Na2CdSnS4 (C2); HSE06, corrected for spin-orbit coupling; calculated least direct gap: 3.06 eV
Pb₂O₃ (dilead trioxide) (P2₁/c); vdW-DF3-opt2; volume: 15.7 Å³/atom [measured: volume 15.28 Å³/atom (diffraction)]
Ti2GaN (P63/mmc); GGA-PBE; bulk modulus: 158 GPa [measured: bulk modulus 189 GPa (hexagonal, fit to compression data up to about 50 GPa)]
In₄Se₃ (tetraindium triselenide) (Pnnm); PBE+D3; formation energy: -0.42 eV/atom
KSb (P2₁/c); vdW-DF2; lattice constant a: 7.404 Å; lattice constant b: 7.147 Å; lattice constant c: 13.747 Å; cell angle β: 115.56 degrees [measured: a = 7.156, b = 6.917, c = 13.355 Å (diffraction, on the paper's own axes)]
EuBiW2O9 (Pnma); r2SCAN, corrected for spin-orbit coupling; formation energy: -2.33 eV/atom
α-molybdic anhydride (Pnma); rVV10; volume: 12.9 Å³/atom [measured: volume 12.69 Å³/atom (diffraction)]
zircon erbium vanadate; BEEF-vdW; formation energy: -3.07 eV/atom
IrS2 (Pnma); HSE06+D3; volume: 16.0 Å³/atom [measured: volume 16.54 Å³/atom (diffraction)]
Ca₁₂Al₁₄O₃₃ (dodecacalcium hepta-aluminate) (I4̄); r2SCAN+D3; lattice constant a: 11.964 Å; lattice constant c: 11.867 Å
CrF2 (P21/c); GGA-PBE; calculated least direct gap: 1.58 eV
uraninite (uranous oxide); PBE+D3; magnetic moment: 0.67 μB/atom
δ-molybdenum mononitride (P6₃mc); PBE+D3; magnetic moment: 0.00 μB/atom
zinc aluminate spinel (Fd3̄m); r2SCAN0 (remark: of the electrons alone, at long wavelengths); refractive index: 1.74; birefringence: 0.000 [measured: refractive index 1.805 (spinel, at 589 nm)]
Pb₂V₂O₅(SeO₃)₂ (P1̄); r2SCAN+rVV10; cohesive energy: 4.85 eV per atom
spinel mercury thioindate; AM05; calculated band gap: 0.47 eV [measured: band gap 2.0 eV (spinel)]
D022 VNi3 (I4/mmm); BEEF-vdW; volume: 11.4 Å³/atom [measured: volume 11.14 Å³/atom (diffraction)]
otavite (cadmium(II) carbonate) (R3̄c); HSE; volume: 11.6 Å³/atom [measured: volume 11.39 Å³/atom (diffraction)]
Rb₂AgVS₄ (Fddd); PBE+U; lattice constant a: 5.862 Å; lattice constant b: 13.736 Å; lattice constant c: 23.739 Å [measured: a = 5.82, b = 13.359, c = 23.184 Å (diffraction, on the paper's own axes)]
cubic CsPbCl3 (Pm-3m); optB88-vdW; isotropic shear modulus: 10.4 GPa; isotropic Young's modulus: 27.5 GPa; isotropic Poisson's ratio: 0.318; elastic constant C11: 59.1 GPa; elastic constant C12: 8.3 GPa; elastic constant C13: 8.3 GPa [measured: shear modulus 5.67 GPa (cubic perovskite, single crystal, 323 K, isotropic Hill average from single-crystal elastic constants, ultrasonic pulse), Poisson's ratio 0.373 (cubic perovskite, single crystal, 323 K, isotropic Hill average from single-crystal elastic constants, ultrasonic pulse)]
Zn₄Si₂O₇(OH)₂·H₂O (Imm2); LDA; calculated least direct gap: 3.44 eV
Ta4AlC3 (P63/mmc); MS2; bulk modulus: 251 GPa [measured: bulk modulus 260 GPa]
YbB6 (Pm-3m); r2SCAN-L; formation energy: -0.46 eV/atom
zinc-blende GaSb (F-43m); revPBE+D3 (remark: without LO-TO splitting); highest zone-center phonon: 227 cm-1 [measured: highest zone-centre phonon 225.6 cm⁻¹ (zinc blende, Raman scattering)]
orthorhombic perovskite silver metaniobate (Pbcm); GGA-PBE; formation energy: -1.84 eV/atom
Ti₃AlC₂ (titanium aluminium carbide 312) (P6₃/mmc); r2SCAN+D3 (remark: the same as without the splitting, since it is a metal in r²SCAN+D3); highest phonon at Γ with LO-TO splitting: 683 cm⁻¹
CaF2 (Fm-3m); r²SCAN; longitudinal speed of sound: 6.79 km/s; transverse speed of sound: 3.71 km/s; Debye temperature: 514 K [measured: longitudinal speed of sound 6.696 km/s (273.1 K, Hill average of single-crystal constants), transverse speed of sound 3.62 km/s (fluorite), Debye temperature 474 K (fluorite, calorimetric)]
gadolinium orthoferrite (GdFeO₃); BLYP; calculated least direct gap: 0.57 eV [measured: band gap 2.18 eV (powder, UV-vis diffuse reflectance)]
B1 barium monotelluride; HSE06+D3; calculated least direct gap: 2.60 eV
hcp yttrium (P6₃/mmc); r2SCANh; bulk modulus: 43 GPa [measured: bulk modulus 41.2 GPa (298 K)]
cubic scandium sesquioxide; PBE0; lattice constant a: 9.823 Å [measured: a = 9.846 Å]
alpha-divanadium pentoxide (Pmmn); rVV10; lattice constant a: 3.568 Å; lattice constant b: 11.764 Å; lattice constant c: 4.295 Å [measured: a = 3.564, b = 11.512, c = 4.368 Å (292 K, diffraction, on the paper's own axes)]